Simulation summary

* Sc-Ir-Al compound ScIr4Al8 (I4/mmm): PBE net moment 0.00 μB/atom
* copper iron oxide CuFe5O8 (F-43m): r²SCAN net moment 1.07 μB/atom; vs measured: Cu0.5Fe2.5O4 (alloy, Fd-3m): saturation moment per atom 0.7143 μB (10 K, saturation magnetization)
* hexagonal antiperovskite Ba3BiN: r²SCAN+rVV10 net moment 0.00 μB/atom
* sodium copper indium iodide NaCu2InI6 (C2): r²SCAN+rVV10 net moment 0.00 μB/atom